First-principles data

Task: estimate the SevenNet-0 (machine-learned potential) result for hexagonal WSi2 (P6222).
Answer: volume 13.7 Å³/atom
Experiment gives WSi2 (I4/mmm) a volume of 13.48 Å³/atom (diffraction).

Q: What does r2SCAN give for monoclinic ZrO2 (under an applied pressure of 7.5 GPa)?
A: The volume is 11.2 Å³/atom.
When ZrO2 (P21/c) at ambient pressure is measured, the volume is 11.70 Å³/atom (diffraction).

Q: What does r2SCAN give for rock-salt HfN (Fm-3m)?
A: The volume is 11.5 Å³/atom.
Experimentally, it has a volume of 11.53 Å³/atom (diffraction).

Q: What does PBEsol give for La2TiBiO6 (P4/mmm)?
A: The volume is 14.6 Å³/atom.

Task: estimate the PBEsol result for Al1 Cu1 (P-6m2) (uniaxial strain ε = +2% along [1-100]).
Answer: volume 13.4 Å³/atom
When unstrained Al1 Cu1 (C2/m) is measured, the volume is 14.03 Å³/atom (diffraction).

Task: estimate the MACE-MPA-0 (machine-learned potential) result for Ga2 O7 Zn4 (P63/mmc).
Answer: volume 11.7 Å³/atom

Task: estimate the GFN1-xTB (tight binding) result for Nb1 S8 W3 (P-6m2).
Answer: volume 16.9 Å³/atom

Task: estimate the SevenNet-l3i5 (machine-learned potential) result for Ga1 Ni3 Sb1 Zn3 (Amm2) (under an applied pressure of 12 GPa).
Answer: volume 13.0 Å³/atom

Task: estimate the PBE result for GeO2 (C2221).
Answer: volume 17.0 Å³/atom
As measured, GeO2 (P42/mnm) has a volume of 9.20 Å³/atom (diffraction).

Q: What does revPBE give for rock-salt TiN (under an applied pressure of 3 GPa)?
A: The volume is 9.6 Å³/atom.
Experimentally, TiN (Fm-3m) at ambient pressure has a volume of 9.51 Å³/atom (diffraction).

Task: estimate the PW91 result for O5 Ti4 (I4/m) (under an applied pressure of 3 GPa).
Answer: volume 10.1 Å³/atom

Q: What does GFN1-xTB (tight binding) give for Ge1 Sn1 (I-4m2)?
A: The volume is 20.0 Å³/atom.

Task: estimate the PET-OMAD-S (machine-learned potential) result for Nb3 Ta1 (Fm-3m).
Answer: volume 17.6 Å³/atom

Q: What does PBE give for hexagonal diamond (C) (biaxial ε∥ = -1%, (0001) plane)?
A: The volume is 5.6 Å³/atom.
Experimentally, unstrained C (P63/mmc) has a volume of 5.66 Å³/atom (diffraction).

Q: What does PET-MAD-S 1.6 (machine-learned potential) give for Ge4 Se1 Sn3 Te6 (Cm) (biaxial ε∥ = -3%, (001) plane)?
A: The volume is 28.8 Å³/atom.

Task: estimate the PET-OMAD-S (machine-learned potential) result for Sb2AsPO10 (C2) (+1.5% uniaxial strain along [001]).
Answer: volume 13.3 Å³/atom

Q: What does PET-OMAD-S (machine-learned potential) give for HfWSi2 (P4/mmm)?
A: The volume is 15.6 Å³/atom.

Q: What does rev-vdW-DF2 give for Cu1 O4 Sn3 (P4mm) (biaxial ε∥ = +3%, (001) plane)?
A: The volume is 17.2 Å³/atom.

Task: estimate the GFN1-xTB (tight binding) result for Ge1 Si1 Sn1 (Cm) (biaxial ε∥ = -1.6%, (001) plane).
Answer: volume 25.4 Å³/atom

Q: What does PBEsol give for Be4 S3 Se1 (P-43m)?
A: The volume is 14.8 Å³/atom.

Q: What does PBE give for Pb6 S7 Sn1 (R-3)?
A: The volume is 27.3 Å³/atom.

Q: What does SevenNet-0 (machine-learned potential) give for Ba2 Hf1 O6 Zr1 (P4/mmm)?
A: The volume is 15.1 Å³/atom.

Q: What does r²SCAN+rVV10 give for Ge2SbInTe5 (P3m1)?
A: The volume is 29.5 Å³/atom.

Task: estimate the PBE result for Ga1 O6 Ta1 Ti1 (P42nm) (under an applied pressure of 7.5 GPa).
Answer: volume 10.7 Å³/atom